Simulation summary

Sc₂ZrN [Immm] by DFT (r2SCAN) -> volume 18.4 Å^3/atom
SrSeO₃ [P2₁/m] by optB86b-vdW -> volume 15.3 Å^3/atom [measured: volume 15.29 Å³/atom (295 K, diffraction)]
Na₂AgGdBr₆ [C2] by r2SCAN+rVV10 -> volume 29.5 Å^3/atom
Mo₂O₃ [R-3c] by r2SCAN+U+rVV10 -> volume 11.9 Å^3/atom
SrGa2As2 [P2/m] by hybrid DFT (HSE06) -> volume 24.5 Å^3/atom
Mg₄Sb₂O₉ [P-3c1] by DFT (r2SCAN) -> volume 10.8 Å^3/atom
Be₂GeSiP₄ [I-4] by r2SCAN+rVV10 -> volume 17.0 Å^3/atom
Tl2Ba2CuO6 [I4/mmm] by DFT (r2SCAN) -> volume 16.0 Å^3/atom [measured: Tl2Ba2CuO6 (Cmce): volume 15.87 Å³/atom (diffraction)]
TbPdSn [Pnma] by DFT (r2SCAN) -> volume 22.1 Å^3/atom
wurtzite-derived BeSiN₂ by DFT (r2SCAN) -> volume 8.3 Å^3/atom [measured: volume 8.36 Å³/atom (diffraction)]
CsGaS2-mC16 [C2/c] by HSE06+D3 -> volume 29.3 Å^3/atom [measured: volume 30.83 Å³/atom (diffraction)]
K₂Cu₂ThS₄ [C2/m] by hybrid DFT (HSE06) -> volume 23.4 Å^3/atom